Computed values

CsCl-type MnV
functional: r2SCAN
mean atomic volume: 13.2 A^3/atom
experiment: volume = 12.19 Å³/atom (diffraction)

K2La8O8Te5 [I4/mmm]
functional: r2SCAN
computed electronic band gap: 2.42 eV

HfTi2Nb2C4As [P63/mmc]
functional: PBEsol
K0: 244 GPa

NbO5As [P21/c, No. 14]
functional: r2SCAN
crystallographic density Dx: 4.29 g/cm^3
cohesive energy (E_coh): 5.47 eV/atom

AgNiO2 (silver nickel oxide) [P1, No. 1]
functional: r2SCAN
ΔHf: -0.72 eV/atom

Mo2GaB2 [Pmmn]
functional: PBEsol
magnetic moment per atom: 0.00 μB per atom

SrTi3O7 (strontium titanium oxide) [P21/m, No. 11]
functional: r2SCAN
K0: 83 GPa

KCa2Ta3O10 (potassium calcium tantalum oxide) [P21/m, No. 11]
functional: HSE06
computed electronic band gap: 4.35 eV

Ac16Ga8AsN23 [P2]
functional: HSE06
computed electronic band gap: 2.03 eV

BaIr4Al5 intermetallic [P4/nmm, No. 129]
functional: r²SCAN+rVV10
shear modulus of elasticity: 34 GPa
elastic modulus (E): 88 GPa

CoNi12Ga3 intermetallic [Im-3m, No. 229]
functional: r2SCAN
magnetic moment per atom: 0.47 μB per atom

Pt5Cd2AlSi7 (platinum cadmium aluminum silicide) [Cmm2, No. 35]
functional: r2SCAN
magnetic moment per atom: 0.00 μB per atom

LuAl3Te6 (lutetium aluminum telluride) [P-31c, No. 163]
functional: r²SCAN+rVV10
K0: 13 GPa

LiZnGa3As4 [I222]
functional: HSEsol
magnetic moment per atom: 0.00 μB per atom

ordered Al2PI1.625Br1.375 [P1, No. 1]
functional: r2SCAN
mean atomic volume: 30.7 A^3/atom

CuI (copper iodide) [Pnma, No. 62]
functional: r2SCAN
crystallographic density Dx: 5.89 g/cm^3
energy relative to competing phases: 30 meV/atom
cohesive energy (E_coh): 2.76 eV/atom
experiment: CuI (F-43m): cohesive energy = 2.65 eV per atom; CuI (cubic, F-43m): density = 5.62 g/cm³

La2ThScNi2 intermetallic [Pmm2, No. 25]
functional: r2SCAN
mean atomic volume: 26.6 A^3/atom

orthorhombic Fe3B [Pnma], (120) surface
functional: r2SCAN
surface energy: 2.85 J m-2

tetragonal SrC2 [I4/mmm, No. 139]
functional: r2SCAN
magnetic moment per atom: 0.00 μB per atom

ScFeCo intermetallic [Imma, No. 74], (110) slab
functional: r2SCAN
surface energy: 2.22 J m-2

rhombohedral AlLaO3, O-site vacancy
functional: the study of a defect (r²SCAN, against HSE06's band edges)
oxygen vacancy formation energy (oxygen-poor limit, EF at midgap): -1.05 eV

Cu9O10 [P-1, No. 2], (001) slab
functional: r²SCAN+U+rVV10
surface energy: 0.50 J m-2

BaEuO2 (barium europium oxide) [R-3m, No. 166], (10-17) slab
functional: r2SCAN
vacuum work function: 1.93 eV

Bi3InS6 (bismuth indium sulfide) [R3m, No. 160], Hf replacing Bi
functional: a hydrogen-like model (on r²SCAN+rVV10's band mass)
remark: a hydrogen-like estimate
depth of the deepest CTL from the closest band edge (HSE06 hybrid functional): 0.00 eV
hafnium donor binding energy below the conduction band edge with the HSE06 hybrid functional: 0.00 eV